Sr4Pd5Zn3 in P-6m2, point defect In(Zn) (site 2 of 2), 1 in every 9 substituted by r2SCAN+SOC => density of states within about 0.4 eV of the Fermi energy 0.387 states/eV per atom
MnP-type NiSi in Pnma by HSE06 => compression modulus 167 GPa; vs observed: bulk modulus = 165 GPa (powder, 300 K, synchrotron X-ray diffraction in a diamond anvil cell)
HfAuAl in P-6m2 by MS1 => V/N 17.7 Å³/atom
TiNi4 in I4/m by PBEsol => V/N 11.2 Å³/atom
Ca2IrSn8 in P4/mmm, point defect Sr(Ca), 1 in every 8 substituted by mBEEF (remark: doubtful: it includes the strain energy of another functional's geometry) => substitution energy 0.00 eV
CsCl-type PdIn, point defect Ti(In), dopant: Ti, 25% by r²SCAN => density of states within about 0.4 eV of the Fermi energy 0.613 states/eV per atom, spin polarization around the Fermi energy 31.13 %, total spin moment m_s of the cell 1.634 Bohr magnetons, maximum atom-resolved spin moment 1.160 Bohr magnetons
ZnIn2 in Fm-3m by vdW-DF-cx (remark: doubtful) => density of states within about 0.4 eV of the Fermi energy 0.322 states/eV per atom
wolframite-type InNbO4 (010), film 17.4 angstroms in thickness by PBEsol => valence band maximum below the vacuum level 7.00 eV
ThRh2B2C in I4/mmm by PBEsol => lowest optical-branch frequency at the BZ center (negative for an imaginary mode) 97.30 cm⁻¹
MgHfPt14 in P4/mmm by MGGAC => density of states within about 0.4 eV of the Fermi energy 0.944 states/eV per atom
TiW in R3, vanadium-on-Ti substitution (12-fold site), 1 in every 16 substituted by PET-OMat-S (machine-learned potential) => substitution energy -0.03 eV
Mg2ScTaO6 in R3, neutral point defect V(Sc), calculated in a cell of 40 atoms by HSE06 => mean outward NN displacement Δr around the defect 0.145 angstrom, largest displacement magnitude among host-lattice atoms 0.258 angstrom
LaAuZn2In (100) in I-4m2, film 4.4 angstroms in thickness by AM05 (remark: doubtful) => density of states within about 0.2 eV of the Fermi energy 0.686 states/eV per atom
YIn3Te4 in R-3m, neutral point defect V(In) (site 2 of 2), calculated in a cell of 32 atoms by LDA => density of states within about 0.4 eV of the Fermi energy 0.256 states/eV per atom
ScCoGe (10-10) in P-62m, film 11.0 angstroms in thickness by r²SCAN => specific surface energy 2.14 J m⁻²
ZrPtSi in P63mc, neutral Si vacancy, 36-atom cell by PBEsol => density of states within about 0.4 eV of the Fermi energy 0.375 states/eV per atom
CaPbGeO4 in Fdd2 by PBEsol0 => ω_max(Γ) of the simulation cell 780.3 cm⁻¹
MgPdGa in P-62m by SevenNet-0 (machine-learned potential) => compression modulus 84 GPa
Sn2PtS3Se3 in P3m1, point defect Ga(Sn) (site 1 of 2), dopant: Ga, 12.5% by HSE06+D3(BJ) => computed energy gap between occupied and unoccupied states 0.000 eV
Na2SrSnI6 in R3, neutral point defect V(Sr), calculated in a cell of 40 atoms by revTPSS => total spin moment m_s of the cell 2 Bohr magnetons, maximum atom-resolved spin moment 0.126 Bohr magnetons
β-MoSi2 in P6222, Ru substituting for Si, 1 in 18 by PET-OMat-S (machine-learned potential) => substitution energy 1.38 eV
NbRh (001) in P2_1/m, film 9.7 angstroms in thickness by r²SCAN => average nearest-neighbor distance ⟨d_NN⟩ 2.646 angstrom, z_max − z_min of the slab's atomic positions 7.606 angstrom, minimum distance between any two atoms 2.619 angstrom
LiCl in P42/mnm by SCAN+rVV10 (remark: doubtful: it includes the strain energy of another functional's geometry) => enthalpy of formation -2.11 eV/atom; vs observed: LiCl (Fm-3m): formation enthalpy = -405 kJ/mol (298 K)
NaC (010) in Immm, film 16.2 angstroms in thickness by r2SCAN+D3(BJ) => specific surface energy 0.67 J m⁻²
YGaO3 in R-3c by SCAN+rVV10 => V/N 10.9 Å³/atom
Pb3SeTe2 (001) in Immm, film 13.4 angstroms in thickness by LAK => specific surface energy 0.23 J m⁻²
In4NAs3 in P2_1, neutral point defect V(As) (site 1 of 3), 32-atom host supercell, chemical potentials taken from the elemental phases by r²SCAN (remark: doubtful: it includes the strain energy of another functional's geometry) => formation enthalpy 1.39 eV
W2TiMoTe8 in P3m1 by r2SCAN+rVV10 => density of states within about 0.4 eV of the Fermi energy 0.231 states/eV per atom
Zr4Ag in I4/mmm by r²SCAN => unit cell dimension a 3.211 angstrom, cell parameter along the c axis 21.29 angstrom
TaO2 (010) in P2_1/c, film 9.6 angstroms in thickness by r²SCAN => valence band maximum below the vacuum level 4.67 eV
tetragonal SrCuO2, point defect Ca(Sr), 1 in every 8 substituted by PBEsol+DMFT => largest persistent d-electron local moment in the paramagnet 0.161 Bohr magnetons, largest instantaneous d-shell magnetic moment 0.754 Bohr magnetons
BaCa2Mg2In2 in R-3m by PBEsol => density of states within about 0.4 eV of the Fermi energy 0.680 states/eV per atom